First-principles data

| Crystal | Space group | Theory | Remark | ω_max(Γ) [cm-1] | measured |
|---|---|---|---|---|---|
| CsCl-type RbBr | Pm-3m | DFT-PBEsol | without LO-TO splitting | 75 | RbBr (Fm-3m): highest zone-centre phonon = 88 cm⁻¹ (film, far-infrared transmission) |